First-principles data

## Ga₃CuLa (Fmm2)
HSE06 results
atomic volume: 19 Å^3/atom
measured: Ga3CuLa (I4mm): volume 19.17 Å³/atom (293 K, diffraction)

## B6P2AsSb3 (P3m1), neutral Sb interstitial, 48-atom cell, from the pure elements
HSE06 results
remark: doubtful: it includes the strain energy of another functional's geometry
formation enthalpy: 7.3 eV

## PtRhYSi₂ (P4/nmm), neutral platinum on the yttrium site (Pt_Y), 40 atoms/cell
SG4 results
DOS near EF (about ±0.4 eV): 0.364 states/eV per atom

## Bi₃Ag₁₆Ca₄Sb (P4̄3m)
OFR2 results
mixing energy relative to CaAg₄Bi and CaAg₄Sb in the F4̄3m structure: -0.878 meV atom⁻¹